First-principles data

Y6MoO12 (R-3), treated as non-magnetic; r2SCAN; V/N 13.5 Å³ per atom
CaPd5Ge2 (Immm); r2SCAN; V/N 17.3 Å³ per atom
Rb3Ag3Bi2 (R-3m); r2SCAN+rVV10; V/N 33.8 Å³ per atom
HfS2 (P-3m1); r2SCAN; V/N 23.6 Å³ per atom
CuCd3Zn12Se16 (I-43m); r2SCAN; V/N 23.6 Å³ per atom
SnS3 (P2_1/m); r2SCAN+rVV10; V/N 24.4 Å³ per atom
TbRhCd2 (Cmcm); r2SCAN+rVV10; V/N 20.7 Å³ per atom
beta-Mg2P2O7 (C2/m); r2SCAN; V/N 10.6 Å³ per atom; vs experimental value: volume = 10.69 Å³/atom (diffraction)
Gd2Al3 (R-3m); r2SCAN; V/N 22.5 Å³ per atom
TiCu3Al (P2_1/m); r2SCAN; V/N 13.2 Å³ per atom
Ba4TiN4 (P-1); r2SCAN; V/N 21.2 Å³ per atom
Y2TcAl3 (P6_3/mmc); r2SCAN; V/N 19.5 Å³ per atom
Zr4Ni2N (Fd-3m); r2SCAN; V/N 16.1 Å³ per atom
double perovskite Ba2ScNbO6; r2SCAN+rVV10; V/N 13.8 Å³ per atom
Ca6Ge2O (P2_1/c); r2SCAN; V/N 25.1 Å³ per atom
Y5In2O2 (Imma); r2SCAN+rVV10; V/N 23.4 Å³ per atom
Sc7CrB16 (P6/mmm); PBEsol; V/N 9.4 Å³ per atom
KCu3S2 (C2/m); r2SCAN+rVV10; V/N 17.4 Å³ per atom; vs experimental value: volume = 18.23 Å³/atom (diffraction)
Rb16K7SrRh8Cl48 (Cm); r2SCAN; V/N 32.7 Å³ per atom
rhombohedral Bi2Te3 (R-3m); r2SCANh; V/N 36.3 Å³ per atom; vs experimental value: volume = 33.87 Å³/atom (diffraction)
ScTi2N2 (Immm); r2SCAN+rVV10; V/N 12.2 Å³ per atom
NaCl-type PaAs; r2SCAN+rVV10; V/N 23.9 Å³ per atom
Sn8Ge7WF48 (Fmmm); r2SCAN0; V/N 18.2 Å³ per atom
Cu2Te3 (C2/m); r2SCAN+rVV10; V/N 23.0 Å³ per atom
Ti3Mo2Si3 (P6_3/mcm); r2SCAN+rVV10; V/N 15.0 Å³ per atom
CsMgAlF6 (Imma); r2SCAN+rVV10; V/N 13.9 Å³ per atom
LaMg4Cu2 (P4_2/mnm); r2SCAN; V/N 21.1 Å³ per atom
Zr6PdPb2 (P-62m); r2SCAN; V/N 22.6 Å³ per atom
ScGaN2 (P3m1); r2SCAN; V/N 11.7 Å³ per atom
Ga3O3(AsO4) (R3m); r2SCAN; V/N 11.6 Å³ per atom
garnet-type Na3Ga3Te2O12; r2SCAN; V/N 11.8 Å³ per atom
NaLaTe2O8 (I-4); HSE06; V/N 14.1 Å³ per atom